Computed values

- tetragonal GaIn2As3 [I-4m2, no. 119]: PET-OMAD-S (machine-learned potential) volume 26.4 Å³/atom
- rock-salt RbBr [Fm-3m]: GW (G0W0@PBE) calculated band gap 6.69 eV [experiment: band gap = 7.4 eV (rocksalt)]
- monoclinic AlCuNi [Cm, no. 8]: DFT-PBE shortest distance from Ni to its first shell of neighbours 2.447 Å, longest distance from Ni to its first shell of neighbours 2.730 Å
- tetragonal SnPbCa2O6 [P4/mmm, no. 123]: DFT-PBE (remark: doubtful: it includes the strain energy of another functional's geometry) formation energy -1.65 eV/atom
- hexagonal ordered PdSe0.5Te0.5 [P-6m2, no. 187], +2% (11-20) biaxial strain, out-of-plane dimension fixed: DFT-PBE density of states within about 0.2 eV of the Fermi level 0.570 states/eV per atom, energy relative to the unstrained cell 10.32 meV/atom, mean in-plane stress, positive in tension 3.850 GPa
- cubic SnK4S4 [P-43m, no. 215], under biaxial strain of +0.75% in the (001) plane: PBEsol+D3(BJ) energy relative to the unstrained cell 0.343 meV/atom, mean in-plane stress, positive in tension 0.375 GPa
- rock-salt CdS [Fm-3m]: DFT-r2SCAN bulk modulus 83 GPa [experiment: CdS (P63mc): bulk modulus = 62 GPa]
- rhombohedral GaInSSe [R3m, no. 160], under biaxial strain of -1.6% in the (0001) plane: HSE06@PBE calculated band gap 1.76 eV
- In6AlAs7 [R3m]: DFT-PBE formation energy -0.26 eV/atom
- tetragonal ordered CdS0.5Se0.5 [P4/mmm, no. 123], +0.8% strain applied along the [001] axis: PBEsol+D3 energy relative to the unstrained cell 0.645 meV/atom, uniaxial stress, positive in tension 1.114 GPa
- rhombohedral Cs2Rb2PBr [R-3m, no. 166]: PET-MAD-S 1.6 (machine-learned potential) lowest optical phonon at the zone centre (negative if imaginary) 30.56 cm⁻¹
- cubic Ru3Ta [Pm-3m, no. 221]: DFT-r2SCAN density of states within about 0.2 eV of the Fermi level 1.058 states/eV per atom, mean Fermi velocity 5.065 10⁵ m/s
- tetragonal Al3CoTi2 [P4mm, no. 99], under 5 GPa pressure: WC volume 14.1 Å³/atom
- tetragonal TaHfBa2O6 [P4/mmm, no. 123], -2.4% strain applied along the [001] axis: DFT-r2SCAN (remark: doubtful: the k-mesh, or the interpolation on it, may be too coarse) density of states within about 0.2 eV of the Fermi level 0.199 states/eV per atom
- trigonal ScAlO3 [P3m1, no. 156]: DFT-PBEsol volume 11.1 Å³/atom [experiment: ScAlO3 (Pnma): volume = 9.30 Å³/atom (293 K, diffraction)]
- monoclinic In2ScYN4 [Cm, no. 8], strained +4.5% in shear between [001] and [010]: DFT-HSE06 calculated band gap 2.10 eV